## AuCuSnBi (space group P3m1)
PET-MAD-S 1.6 (machine-learned potential) results
formation enthalpy: -0.01 eV atom⁻¹

## AsAlO$_{3}$ (space group R3m)
PBEsol+D3(BJ) results
conduction-band effective mass: 0.66 m_0

## TiSSe, nanosheet, fixed ZrSSe cell
PBEsol results
ionization potential: 5.79 eV

## GeBi$_{2}$Te$_{4}$ (space group R$\bar{3}$m), -2% biaxial strain parallel to (0001)
rVV10 results
lattice parameter a: 4.346 angstrom
unit-cell parameter c: 42.75 angstrom
density ρ: 7.129 g/cc
mean nearest-neighbour distance: 3.070 angstrom
minimum first-shell distance around Te: 3.042 angstrom
maximum distance from Te to its first-shell neighbors: 3.307 angstrom
experimental value: unstrained GeBi2Te4 (hexagonal, R-3m): density = 7.54 g/cm³; unstrained GeBi2Te4 (trigonal, R-3m): a = 4.322 Å

## zircon-type scandium phosphate (space group I4$_{1}$/amd), +1% biaxial strain parallel to (001)
PBE results
lowest optical phonon frequency at Γ (imaginary shown as negative): 132.2 cm⁻¹
one-third of the trace of the high-frequency dielectric tensor: 3.778
long-wavelength index of refraction (isotropic average): 1.944
optical anisotropy Δn (n$_{e}$ − n$_{o}$): 0.167

## hollandite-type RbRu$_{4}$O$_{8}$
PBE results
electronic density of states near the Fermi level (within about 0.4 eV): 0.630 states/eV per atom

## Cu$_{2}$Sc$_{3}$GaO$_{8}$ (space group R$\bar{3}$m), biaxially strained by +3% in the (11$\bar{2}$0) plane, cell otherwise fixed
PBE results
maximum spin magnetic moment on a single atom: 0.579 μ_B
⟨σ$_{∥}$⟩ (tension positive): 6.941 GPa

## HfTaNbN$_{3}$ (space group P2$_{1}$/m), -2.4% [100] uniaxial strain
WC results
theoretical VBM–CBM gap: 0.00 eV

## CoAu$_{2}$Ag (space group Pmm2), biaxially strained by +1.5% in the (001) plane, cell otherwise fixed
EAM (force field) results
strain-induced change in total energy: 7.168 meV atom⁻¹
⟨σ$_{∥}$⟩ (tension positive): 4.757 GPa

## magnesium chromite (space group I4$_{1}$/amd)
PBEsol0 results
theoretical VBM–CBM gap: 5.17 eV
experimental value: MgCr2O4 (Fd-3m): band gap = 2.98 eV (nanostructure)

## CsCl-type rubidium chloride, +3% biaxial strain parallel to (111)
GW (G0W0 from PBE) results
theoretical minimum direct energy gap: 7.485 eV
experimental value: unstrained RbCl (rocksalt, Fm-3m): band gap = 8.2 eV (80 K, direct, Γ15(3/2)-Γ1 interband threshold, optical absorption)

## Ni$_{4}$SiGe$_{3}$ (space group Pm), -2% biaxial strain parallel to (001)
PBE results
electronic density of states near the Fermi level (within about 0.2 eV): 0.322 states/eV per atom
⟨σ$_{∥}$⟩ (tension positive): -5.155 GPa

## Mn$_{2}$Pt$_{2}$GaBi (space group R3m), FM spin arrangement
PBE results
net magnetic moment μ: 1.27 μB per atom

## 2H-silicon carbide, biaxially strained by +1.5% in the (0001) plane, cell otherwise fixed
PBE results
remark: without LO-TO splitting
ω$_{max}$(Γ): 799 cm⁻¹
experimental value: unstrained SiC (3-layer polytype, F-43m): highest zone-centre phonon = 795 cm⁻¹ (Raman)

## Pb$_{6}$S$_{3}$Se$_{2}$Te (space group P2/m)
PET-OMat-S (machine-learned potential) results
incompressibility: 47 GPa

## La$_{4}$B$_{2}$N$_{5}$ (space group C2/m), +0.8% [100] uniaxial strain
PBEsol results
maximum distance from La to its first-shell neighbors: 2.994 angstrom
avg. transverse strain ε$_{T}$: -0.217 %

## marcasite-type OsAs$_{2}$, +0.5% biaxial strain parallel to (010)
MACE-MPA-0 (machine-learned potential) results
remark: without LO-TO splitting
ω$_{max}$(Γ): 294 cm⁻¹

## Lu$_{3}$ScAg$_{4}$ (space group Im$\bar{3}$m)
PET-MAD-S 1.6 (machine-learned potential) results
G$_{VRH}$: 33.73 GPa
Hill-averaged Young's modulus: 87.54 GPa
single-crystal elastic constant C11: 102.9 GPa
single-crystal elastic constant C12: 56.63 GPa
single-crystal elastic constant C44: 43.43 GPa

## titanium (space group Fm$\bar{3}$m)
PBE results
incompressibility: 108 GPa
experimental value: Ti (P63/mmc): bulk modulus = 107.3 GPa (300 K)

## V$_{9}$Ga$_{8}$Al$_{4}$ (space group C2/m)
PBE results
net magnetic moment μ: 0.00 μB per atom

## half-Heusler ScPtSb
GW (G0W0 from PBE) results
theoretical VBM–CBM gap: 0.73 eV

## OsCo (space group Pm$\bar{3}$m), fixed FeCo cell
PW91 results
theoretical VBM–CBM gap: 0.00 eV

## W$_{2}$MoO$_{9}$ (space group P$\bar{3}$m1)
PBE results
remark: doubtful: the gap is so narrow that the bands may be inverted
hole eff. mass (directional harmonic avg.): 1.683 m_0

## PdNiGeSi (space group Pmn2$_{1}$)
r2SCAN results
electronic density of states near the Fermi level (within about 0.2 eV): 0.303 states/eV per atom

## aluminum (space group Fm$\bar{3}$m)
SevenNet-l3i5 (machine-learned potential) results
G$_{VRH}$: 17.54 GPa
Hill-averaged Young's modulus: 48.85 GPa
single-crystal elastic constant C11: 103.6 GPa
single-crystal elastic constant C12: 62.06 GPa
single-crystal elastic constant C44: 15.66 GPa
experimental value: shear modulus = 26.2 GPa (high purity, annealed), Young's modulus = 68 GPa (bonding wire), C11 = 108.2 GPa (fcc), C12 = 63 GPa (fcc), C44 = 28.3 GPa (fcc, single crystal)

## antifluorite Mg2Ge (space group Fm-3m), on the lattice of Mg2Si
PBE0 results
theoretical minimum direct energy gap: 2.538 eV
experimental value: unstrained Mg2Ge (antifluorite, Fm-3m): smallest direct gap = 1.64 eV (E0 transition at k = 0, tentative assignment, electroreflectance)

## GdZn2Al (space group R-3m)
PBE+U results
formation enthalpy: -0.32 eV atom⁻¹

## Hf$_{4}$N$_{3}$ (space group I4/mmm), -1.5% [001] uniaxial strain
PET-OMat-S (machine-learned potential) results
volume: 13.2 Å^3/atom

## MgCu4S5 (space group I-4)
r2SCAN results
electronic density of states near the Fermi level (within about 0.2 eV): 0.716 states/eV per atom

## Cs$_{5}$RbBr$_{6}$ (space group P$\bar{3}$m1), fixed Cs$_{5}$RbCl$_{6}$ cell
HSE06@PBE results
theoretical minimum direct energy gap: 5.872 eV

## RbAu$_{4}$Tl$_{6}$ (space group P$\bar{6}$m2)
r2SCAN results
theoretical VBM–CBM gap: 0.00 eV

## SnPbSeTe (space group Pmn2$_{1}$)
HSE06@PBE results
theoretical VBM–CBM gap: 0.86 eV